SrSn<sub>3</sub>S<sub>4</sub> in #166
functional: HSEsol
calculated band gap: 0.43 eV

In<sub>3</sub>AlP<sub>4</sub> in #215
functional: HSE06
calculated band gap: 2.02 eV
measured: In3AlP4 (alloy, P63mc): band gap 2.05 eV (nanostructure, 300 K, cathodoluminescence)

MgCd<sub>4</sub>Se<sub>5</sub> in #82
functional: G0W0 with spin-orbit coupling
calculated band gap: 2.13 eV

Tm<sub>4</sub>GaS<sub>2</sub> in #63
functional: r2SCAN
remark: 4f levels left out
calculated band gap: 0.00 eV

Sn<sub>2</sub>Ge<sub>2</sub>O<sub>7</sub> in #2
functional: HSE06
calculated band gap: 3.14 eV

Bi5CuS8 in C2
functional: HSE06
calculated band gap: 0.75 eV

AgZn2InTe4 in I-4
functional: HSE06
calculated band gap: 1.34 eV

CuInSiTe<sub>4</sub> in #82
functional: HSE06
calculated band gap: 1.80 eV

Pr2Ni2In in P4/mbm
functional: r2SCAN
remark: 4f levels left out
calculated band gap: 0.00 eV

K<sub>2</sub>ZrV<sub>2</sub>O<sub>8</sub> in #164, non-spin-polarized
functional: r2SCAN+U
calculated band gap: 3.42 eV

Sr<sub>2</sub>Cu<sub>2</sub>ZrSe<sub>5</sub> in #12
functional: r2SCAN+rVV10
calculated band gap: 0.10 eV

Ba<sub>4</sub>Bi<sub>2</sub>O in #107
functional: HSE06
calculated band gap: 1.10 eV

NdSCl in #14
functional: HSE06
remark: 4f levels left out
calculated band gap: 3.63 eV

La<sub>2</sub>SiN<sub>3</sub> in #64
functional: HSEsol
calculated band gap: 0.00 eV

BaSmCuS<sub>3</sub> in #63
functional: r2SCANh
remark: 4f levels left out
calculated band gap: 2.00 eV

PbPdBr<sub>6</sub> in #15
functional: HSE06
calculated band gap: 1.72 eV